First-principles data

r2SCAN meta-GGA gives the Mo₂W (010) surface (No. 69) (film 11.1 angstroms in thickness) a surface energy σ of 3.14 J/m2.
GGA-PBEsol predicts that the ordered Ge₀.₄Si₀.₆ (001) surface (No. 12) (d_slab = 10.7 Å, hydrogen termination) has an E_vac − E_VBM of 4.88 eV.
rev-vdW-DF2 predicts that ordered Hf₀.₅Zr₀.₅Se₂ (No. 166) has a mean density of states in a window of roughly ±0.2 eV centred on EF of 0.335 states/eV per atom.
DFT-LDA gives Rh₂Y (No. 227) a mean density of states in a window of roughly ±0.4 eV centred on EF of 0.696 states/eV per atom.
GGA-PBE predicts that cubic perovskite lead titanate has an atomic volume of 12.5 A^3/atom. Experimentally, PbTiO3 (P4mm) has a volume of 12.62 Å³/atom (298 K, diffraction).
r2SCAN meta-GGA gives the (110) surface of chalcopyrite AgGaS2 (I-42d) (10.2 Å film) an E_vac − E_CBM of 4.25 eV.
PBE0@PBE predicts that the (110) surface of zinc-blende AlP (F-43m) (17.4 Å film) has an E_vac − E_VBM of 6.55 eV.
r2SCAN meta-GGA predicts that neutral V_{Y} in Ni₂YLaC₄ (No. 25) (32-atom supercell) has a mean density of states in a window of roughly ±0.4 eV centred on EF of 0.298 states/eV per atom.
PET-MAD-S 1.6+D3(BJ) (machine-learned potential) predicts that tin(IV) fluoride (No. 139) has a ΔEf of -2.65 eV/atom. Experiment gives it a formation enthalpy of -1188 kJ/mol (298.15 K).
GGA-PBE gives Sn_{P} (next to 3 B and 1 Ga) in GaBP₂ (No. 160) (+1.6% equibiaxial strain in (0001) ∥ cubic {111}, replacing 1 in every 14) a lattice parameter a of 3.602 Å, a lattice parameter c of 17.91 Å, an average distance from the dopant site to its 4 nearest neighbors of 2.417 Å and a volumetric strain based on volume per atom of 1.526 %.
GGA-PBE predicts that NbTa₅C₂N₄ (No. 44) has a ΔEf of -0.90 eV/atom.
MACE-MPA-0 (machine-learned potential) predicts that Nb2W2S3Se4Te (Cm) (remark: doubtful: it includes the strain energy of another functional's geometry) has a mixing enthalpy with respect to Cm W₄S₃Se₄Te and Cm Nb₄S₃Se₄Te of -11.20 meV per atom.
GGA-PBE gives the NiCo₄Rh₂ (100) surface (No. 44) (film 3.9 angstroms in thickness) a surface energy σ of 2.28 J/m2.
r2SCAN meta-GGA gives the hcp copper (0001) surface (film 10.3 angstroms in thickness) a mean density of states in a window of roughly ±0.2 eV centred on EF of 0.334 states/eV per atom.
GGA-PBEsol gives Ti_{Nb} in ordered Ta₀.₅Nb₀.₅C (No. 187) (sublattice concentration 1/8) a lattice parameter a of 3.676 Å, a lattice parameter c of 4.387 Å, an average distance from the dopant site to its 5 nearest neighbors of 2.126 Å and a volumetric strain based on volume per atom of -0.487 %.
r2SCAN meta-GGA predicts that a neutral Cu interstitial in MgCd2ZnS4 (Pm) (32-atom cell) has a greatest distance moved by any host atom of 0.200 Å.
HSE06 hybrid DFT gives an atomically thin sheet of SnSSe (No. 8) (thickness of 2 layers) a theoretical minimum vertical band gap of 1.580 eV.
DFT-LDA predicts that the β-tin-type indium antimonide (100) surface (No. 119) (film 11.6 angstroms in thickness) has a surface energy σ of 0.57 J/m2.
GGA-PBEsol gives IrCu (No. 123) a mean density of states in a window of roughly ±0.4 eV centred on EF of 1.343 states/eV per atom, a Drude ħω_p (rms average over x, y and z) of 7.507 eV, an unscreened plasma energy in the basal plane of 8.084 eV, an intraband plasma frequency ωp (E ∥ c) of 6.194 eV, a ρ0λ averaged over transport directions of 4.409 10⁻¹⁶ Ω m² and a ρ0λ within the basal plane of 4.041 10⁻¹⁶ Ω m².
GGA-PBE gives the hexagonal indium nitride (112̄0) surface (film 7.1 angstroms in thickness) an E_vac − E_VBM of 5.36 eV.
SCAN predicts that neutral V_{Hf} (next to 4 S and 2 Se) in a sheet of HfSSe (27-atom supercell) (remark: doubtful) has an E_vac − E_CBM of 4.83 eV.
GGA-PBE predicts that BaSrHfTiO6 (F-43m) has an electron band mass of 0.67 mₑ.
PBE0@PBE gives alpha-molybdenum trioxide (No. 62) a theoretical minimum vertical band gap of 5.153 eV. Measurements on MoO3 (orthorhombic alpha-MoO3, Pnma) find a smallest direct gap of 3.2 eV (nanostructure, diffuse reflectance spectroscopy).
GGA-PBE predicts that the (111) surface of AuCu3-type ScIn3 (Pm-3m) (7.7 Å film) (remark: doubtful) has a mean density of states in a window of roughly ±0.2 eV centred on EF of 0.674 states/eV per atom.
GGA-PBEsol gives AlInCdO₄ (No. 160) (with +1.5% equibiaxial strain parallel to (0001) in the ordered crystal's frame) a lattice parameter a of 3.370 Å and a lattice parameter c of 26.64 Å.
LAK predicts that neutral V_{N} (next to 3 Ga and 1 Sc) in Al₂GaScN₄ (No. 156) (32-atom supercell) (remark: doubtful) has a net magnetic moment of the simulation cell (spin only) of 0.125 μB and a maximum site-projected spin moment of 0.014 μB.
PET-OMat-S (machine-learned potential) predicts that WSiC₂ (No. 160) has a ΔEf of 0.27 eV/atom.
GGA-PBEsol gives the (010) surface of Na2MnCl4 (Pbam) (5.9 Å film) an E_vac − E_VBM of 5.16 eV.
GGA-PBE gives a (111) film of Pt (about 9 Å thick) a theoretical band gap of 0.00 eV.
GGA-PBEsol predicts that Sb_{Ni} in nickel oxide (No. 166) (sublattice concentration 1/14) has a substitutional energy of 1.43 eV.
GGA-PBEsol predicts that a (110)-oriented film of ordered Ta₀.₅Nb₀.₅Tc (~9 Å thick, outermost Ta replaced by Hf) (remark: doubtful) has a mean density of states in a window of roughly ±0.2 eV centred on EF of 0.898 states/eV per atom.
r²SCAN+rVV10 gives Ru_{Ir} in Al₄CuIr (No. 97) (sublattice concentration 1/4) (remark: doubtful: it includes the strain energy of another functional's geometry) a substitutional energy of 0.77 eV.